| Compound | Space group | Case | Method | Remark | Result | lab value |
|---|---|---|---|---|---|---|
| h-BN | - | at 1 GPa | non-SCC DFTB+LJ (tight binding) | - | computed smallest direct gap 3.308 eV | BN (hexagonal (layered), P63/mmc): smallest direct gap = 6.42 eV (film, 300 K, photocurrent excitation spectroscopy) |
| trigonal InAlGaP$_3$ | P3m1, trigonal | - | GGA-PBEsol | - | C13 42.03 GPa; C33 153.4 GPa; C44 36.19 GPa | - |
| Sc2Mn12GaGe11 | P-6m2 | - | GGA-PBE | - | cell volume per atom 14.2 Å^3/atom | - |
| scheelite-type HfGeO$_4$ | - | +3% biaxial strain parallel to (001) | GGA-PBE | - | average electron effective mass 0.77 m_e | - |
| monoclinic SiO$_2$ | Cc, monoclinic | - | rev-vdW-DF2 | - | cell volume per atom 14.5 Å^3/atom | volume = 14.74 Å³/atom (diffraction) |
| Cd2TiSiO6 | Fm-3m | - | r2SCAN+D3(BJ) | - | computed energy band gap 1.19 eV | - |
| rhombohedral ZnMgSe$_2$ | R3m, rhombohedral | - | DFT-LDA | - | harmonic mean of the directional hole effective masses 0.302 m_e | - |
| orthorhombic ScBN$_2$ | Aem2, orthorhombic | - | r2SCAN+rVV10 | - | electronic density of states near the Fermi level (within about 0.2 eV) 0.030 states/eV per atom | - |
| tetragonal TiHf$_3$O$_8$ | P$\bar{4}$m2, tetragonal | - | PBE0 | - | computed energy band gap 4.48 eV | - |
| fcc Ti | - | -3% biaxial strain parallel to (110) | GFN1-xTB (tight binding) | - | cell volume per atom 17.8 Å^3/atom | unstrained Ti (P63/mmc): volume = 17.64 Å³/atom (diffraction) |
| Rb2TaCl6 | Fm-3m | - | GGA-PBE | - | B$_0$ 10 GPa | - |
| monoclinic Al$_4$Cu$_3$LiO$_8$ | C2, monoclinic | - | GGA-PBEsol | - | formation enthalpy -2.15 eV atom⁻¹ | - |
| In2SiF6 | Fm-3m | - | r2SCAN meta-GGA | - | mass density 4.110 g/cm^3; ⟨d$_{NN}$⟩ 1.991 angstrom; lattice constant a 8.438 angstrom; average distance from the In site to its 12 nearest neighbors 3.011 angstrom | - |
| monoclinic Pt$_3$TiSe$_8$ | C2/m, monoclinic | - | rev-vdW-DF2 | - | cell volume per atom 21.3 Å^3/atom | - |
| δ-WN | P$\bar{6}$m2, hexagonal | -1.6% strain applied along the [1$\bar{1}$00] axis | SevenNet-0 (machine-learned potential) | - | strain energy 2.727 meV per atom; uniaxial tensile stress (negative in compression) -5.295 GPa | - |
| In$_2$Te$_3$ | - | sheet | GGA-PBE | doubtful | b-axis length 11.47 angstrom | - |
| trigonal Se | P3$_2$21, trigonal | -3.6% biaxial strain parallel to (10$\bar{1}$0) | PBE+D3(BJ) | doubtful | ⟨ε$_∞$⟩ 19.82 | unstrained Se (gray (trigonal), P3121): electronic permittivity = 11.6 (along c, high frequency) |
| TaMo | R-3m | +1.5% biaxial strain in the (0001) plane | rev-vdW-DF2 | - | electronic density of states near the Fermi level (within about 0.2 eV) 0.778 states/eV per atom; direction-averaged in-plane stress σ$_{ip}$ (positive for tension) 4.654 GPa | - |
| tetragonal ZrSiSe | P4/nmm, tetragonal | - | GGA-PBE | - | B$_0$ 75 GPa | bulk modulus = 80 GPa (tetragonal P4/nmm, 298 K, Birch-Murnaghan fit, B0' = 16, high-pressure synchrotron XRD) |
| cubic Ga$_3$Te$_4$ | Fd$\bar{3}$m, cubic | - | GGA-PBEsol | - | B$_0$ 49 GPa | - |
| monoclinic NbTaO$_5$ | Pm, monoclinic | - | GGA-PBE | - | computed energy band gap 1.73 eV | - |
| monoclinic Cu$_3$TiO$_4$ | P2/m, monoclinic | - | LDA+U | - | magnetic moment per atom 0.12 μB per atom | - |
| Cu2InAlO4 | C2/m | - | SevenNet-l3i5 (machine-learned potential) | - | frequency of the lowest Γ-point optical mode (negative values denote imaginary frequencies) 102.1 cm^-1 | - |
| ScInN2 | R-3m | -2.25% uniaxial strain along [0001], other dimensions held | r2SCAN meta-GGA | - | ⟨ε$_∞$⟩ 7.993 | - |
| WNbS2Se2 | P-6m2 | - | PBE+D3(BJ) | - | formation enthalpy -0.85 eV atom⁻¹ | - |
| tetragonal Zn$_2$SSe | P4/mmm, tetragonal | - | PW91 | - | electronic density of states near the Fermi level (within about 0.2 eV) 0.167 states/eV per atom; arithmetic mean of the Voigt and Reuss shear moduli 43.35 GPa; E$_{Hill}$ 109.6 GPa; C11 131.4 GPa; C12 53.14 GPa; C13 47.18 GPa | - |
| tetragonal Sn$_2$LaNaO$_6$ | P4/mmm, tetragonal | - | HSE06@PBE | - | computed energy band gap 2.92 eV | - |
| cubic BaCl$_2$ | - | - | GGA-PBE | - | static dielectric constant κ 8.4 | BaCl2 (Pnma): static permittivity = 11.4 (293 K, anhydrous, at 60 MHz) |
| SnYSbS4 | I-4m2 | - | PET-OMAD-S (machine-learned potential) | without LO-TO splitting | maximum zone-center phonon frequency (no LO-TO splitting) 257 cm^-1 | - |
| trigonal GeSi$_4$C$_4$Sn | P3m1, trigonal | - | MACE-MPA-0 (machine-learned potential) | doubtful: it relaxed to a cell whose proportions differ from the given one's by over 8% | C44 42.84 GPa; isotropic Poisson ratio (VRH) 0.318; estimated Vickers hardness (empirical correlation) 8.078 GPa; longitudinal sound velocity v$_l$ (polycrystalline) 6.788 km s⁻¹; polycrystalline transverse sound velocity 3.505 km s⁻¹; elastic-constant Debye temperature T$_D$ 491.7 K | - |
| hexagonal SrKCO$_3$F | P$\bar{6}$m2, hexagonal | under uniaxial strain of +4.5% in the [0001] direction, other dimensions fixed | PBE+D3(BJ)-ATM | doubtful | harmonic mean of the directional hole effective masses 1.928 m_e | - |
| cubic Ga$_3$Er | Pm$\bar{3}$m, cubic | at 5 GPa | AM05+U | - | magnetic moment per atom 0.74 μB per atom | - |